CaLa2Ga3 (No. 123) by DFT-HSE06 -> heat of formation -0.55 eV/atom
Al6N5P (No. 157) by r²SCAN+rVV10 -> heat of formation -1.39 eV/atom
MgGeP2O8 (No. 12), -1% strain applied along the [001] axis by DFT-PBEsol -> εs 8.8
ZrAlGe (No. 189) by DFT-HSE06 -> density of states N(E) averaged over approximately EF ± 0.2 eV 0.515 states/eV per atom
Ba2LaRuO6 (No. 2), under an applied pressure of 4 GPa by vdW-DF-cx (remark: not the ground state) -> net magnetization 0.30 μ_B/atom
RbLiCdF6 (P312) by HSE03 -> volume per atom 17.4 Å3/atom
Mg2HgZnSeTe3 (Cm) by DFT-PBEsol -> bulk modulus K 42 GPa
SnGeSSe3 (P3m1) by BEEF-vdW -> volume per atom 26.8 Å3/atom
BaSi2 (No. 191), -1% strain applied along the [11-20] axis by DFT-r2SCAN -> cell length a 4.133 Å, length of lattice vector c 5.118 Å, crystallographic density Dx 4.282 g/cm3, mean nearest-neighbour distance 2.743 Å, shortest Si–neighbor distance in the first coordination shell 2.374 Å, d_max from Si to its first coordination shell 2.378 Å [experiment: unstrained BaSi2 (P6/mmm): a = 4.39, c = 4.83 Å (diffraction); unstrained BaSi2 (orthorhombic BaSi2 type, Pnma): density = 3.68 g/cm³]
Pd2CuSn4 (No. 166), applied [0001]–[1-100] shear of +1.8% by PET-OMAD-S (machine-learned potential) (remark: without LO-TO splitting) -> highest-frequency Γ mode without LO–TO splitting 224 cm⁻¹
Al2SSe2 (No. 8) by DFT-r2SCAN -> average electron effective mass 0.40 m_0
Sc2InF7 (No. 65) by SevenNet-0 (machine-learned potential) -> heat of formation -3.47 eV/atom
NiCN2 (No. 187) by DFT-PBEsol -> heat of formation 0.25 eV/atom
VPbO2 (R-3m), -2% uniaxial strain along [11-20] by DFT-r2SCAN -> maximum local spin moment 1.587 μ_B
NaAgGa2S4 (No. 82) by MACE-MPA-0+D3(BJ) (machine-learned potential) -> volume per atom 21.9 Å3/atom
Na2CdSnS4 (No. 82), applied [110]–[001] shear of +1.12% by DFT-PBEsol -> εs 7.9
Ga2AsP (P-4m2), 4 + 4 superlattice by MN12-SX -> calculated Eg 1.81 eV [experiment: Ga2AsP (alloy, F-43m): band gap = 2.0 eV (300 K)]
scheelite-type CaWO4, uniaxial strain ∥ [001]: +2%, transverse dimensions constant by DFT-r2SCAN -> lowest zone-center optical phonon frequency (negative if imaginary) 81.95 cm⁻¹, average high-frequency dielectric constant 3.550, mean long-wavelength refractive index 1.884, extraordinary minus ordinary refractive index 0.012 [experiment: unstrained CaWO4 (I41/a): refractive index = 1.92 (at 430 nm); unstrained CaWO4 (scheelite, I41/a): electronic permittivity = 3.65 (in the basal plane), size of the birefringence = 0.017 (single crystal, natural gem mineral)]
ordered MoS1.75Se0.25 (No. 8) by DFT-r2SCAN (remark: doubtful: it includes the strain energy of another functional's geometry) -> heat of formation -0.97 eV/atom
Sr2TiGeO6 (Fm-3m) by DFT-PBEsol -> Debye temperature from elastic wave velocities 673.2 K
AgAuAl2S4 (I-4) by DFT (LDA) (remark: doubtful: the cell and its end members may not have kept one structure) -> ΔH_mix relative to AgAlS2 (I-42d) and AuAlS2 (I-42d) -1.023 meV per atom
CaMgGe (No. 129) by r²SCAN-L (remark: doubtful: the gap is so narrow that the bands may be inverted) -> orientationally averaged effective hole mass (harmonic average) 0.225 m_0
PtNiCuAl2 (Cm) by r²SCAN+rVV10 -> volume per atom 14.3 Å3/atom
Ge4Sn2S4TeSe (Cm), -1.5% biaxial strain in the (001) plane by PET-MAD-S 1.6 (machine-learned potential) (remark: doubtful: it relaxed to a cell whose proportions differ from the given one's by over 8%) -> volume per atom 24.1 Å3/atom